DFT results

Compound, Space group, Functional, Remark, Calculated band gap [eV], measured
zircon-type holmium orthovanadate, -, DD-r2SCANH, 4f levels left out, 5.53, band gap 3.79 eV (optical absorption)
Ca₂Ge₃O₈, C2/m, HSE06 with spin-orbit coupling, -, 5.06, -
sulvanite Cu₃VS₄, P4̄3m, hybrid DFT (HSE06), -, 2.03, "band gap 1.55 eV (powder, optical spectroscopy)"
Zn₈GaO₅(BO₃)₂(OH)₃, C2, r2SCANh, -, 3.73, -
Ca₂MgO₃, P3̄m1, hybrid DFT (HSE06), -, 5.73, -
ordered Ba₀.₂Sr₀.₈O, R3̄m, hybrid DFT (HSE06), -, 4.20, -
Al₄GeO₈, C2/m, hybrid DFT (HSE06), -, 5.95, -
Ag₂HgSiSeS₃, Cm, DD-r2SCANH with spin-orbit coupling, -, 1.49, -